{"formula": "CaMnTiN3", "sg": "Pmmn", "xc": "r2SCAN", "largest atomic moment [μB]": 3.24, "magnetisation [T]": 0.00, "size of the spin polarisation at Fermi level [%]": 0.00, "lead of parallel spins over the best other order [meV per magnetic atom]": -214}
{"formula": "LiBa3RuNb4O15", "sg": "Cm, monoclinic", "xc": "r2SCAN", "net moment [μB per atom]": 0.00}
{"formula": "Tc5RuSb", "sg": "P4/mmm, tetragonal", "xc": "r2SCAN", "energy of formation [eV per atom]": 0.24}
{"formula": "Cr2OCl4", "sg": "C2/m, monoclinic", "xc": "r2SCAN+U+rVV10", "largest atomic moment [μB]": 2.12, "magnetisation [T]": 0.00, "lead of parallel spins over the best other order [meV per magnetic atom]": -155.1}
{"formula": "half-Heusler ScPtSb", "sg": "F-43m", "xc": "r2SCAN", "volume [Å³ per atom]": 21.4}
{"formula": "CrMoO3", "sg": "R-3", "xc": "HSE06", "net moment [μB per atom]": 0.00}
{"formula": "Li3BaCuTe3 (011)", "sg": "Pmm2, orthorhombic", "xc": "r2SCAN+rVV10", "surface energy [J/m²]": 0.47}
{"formula": "Ni3Ga2Ge", "sg": "C2/m, monoclinic", "xc": "r2SCAN", "volume [Å³ per atom]": 13.2}
{"formula": "Y2Co2O7", "sg": "Fd-3m, cubic", "xc": "r2SCAN+U", "energy of formation [eV per atom]": -2.31}
{"formula": "LiCuPO4", "sg": "Pnma, orthorhombic", "xc": "HSE06", "largest atomic moment [μB]": 0.80, "magnetisation [T]": 0.00, "lead of parallel spins over the best other order [meV per magnetic atom]": -5}
{"formula": "PaIr3B2", "sg": "P4/mmm, tetragonal", "xc": "r2SCAN", "energy of formation [eV per atom]": -0.31}
{"formula": "Li2Mn3GeO6", "sg": "P-31m, trigonal", "xc": "r2SCAN+U, by a search for non-collinear orders", "net moment with spins free to turn [μB per formula unit]": 0.00}
{"formula": "MgTe2I6", "sg": "Fddd, orthorhombic", "xc": "r2SCAN+rVV10", "net moment [μB per atom]": 0.00}
{"formula": "Sr7Ta4V2O21", "sg": "R32, rhombohedral", "xc": "r2SCAN", "density [g/cm³]": 6.80, "energy above competing phases [meV/atom]": 31, "cohesive energy [eV/atom]": 6.56, "states at Fermi level [per eV per atom]": 0.07}
{"formula": "MnCo2Cu2Be2Ga", "sg": "P4/mmm", "xc": "r2SCAN", "remark": "the magnetic order is undecided", "largest atomic moment [μB]": 2.93, "magnetisation [T]": 0.00, "size of the spin polarisation at Fermi level [%]": 0.00, "lead of parallel spins over the best other order [meV per magnetic atom]": -2}
{"formula": "Hf2VN4", "sg": "Fd-3m, cubic", "xc": "r2SCAN", "density [g/cm³]": 9.17, "energy above competing phases [meV/atom]": 222, "cohesive energy [eV/atom]": 6.64, "states at Fermi level [per eV per atom]": 0.34}
{"formula": "Cu2AgP2", "sg": "P1, triclinic", "xc": "r2SCAN+rVV10", "energy of formation [eV per atom]": -0.03}
{"formula": "CsAu", "sg": "Fm-3m", "case": "(100) surface", "xc": "r2SCAN", "surface energy [J/m²]": 0.10}
{"formula": "PtTcO4", "sg": "I41md, tetragonal", "xc": "HSE06", "theoretical least direct gap [eV]": 1.37}
{"formula": "AgFe4F14", "sg": "P21/c, monoclinic", "xc": "HSE06", "net moment [μB per atom]": 0.00}
{"formula": "tetragonal cupric ferrite", "lab value": "CuFe2O4 (phase not stated): Young's modulus = 150 GPa (298 K, approximate)", "xc": "r2SCAN+U", "shear modulus [GPa]": 67, "Young's modulus [GPa]": 178}
{"formula": "Rh(NO2)3", "sg": "R-3", "xc": "r2SCAN", "energy of formation [eV per atom]": -0.36}
{"formula": "CsHgBr3", "sg": "R-3c, rhombohedral", "lab value": "CsHgBr3 (P32): volume = 37.04 Å³/atom (296 K, diffraction)", "xc": "r2SCAN+rVV10", "volume [Å³ per atom]": 34.2}
{"formula": "CoSiTe4", "sg": "P21, monoclinic", "xc": "r2SCAN+rVV10", "energy of formation [eV per atom]": -0.10}